* GaS (No. 166), uniaxial strain ∥ [11-20]: -3%: HSE06+D3(BJ) calculated lowest direct band-gap energy E_dir 2.896 eV [experiment: GaS (3-layer polytype, R-3m): band gap = 2.55 eV (film, room-temperature photoluminescence)]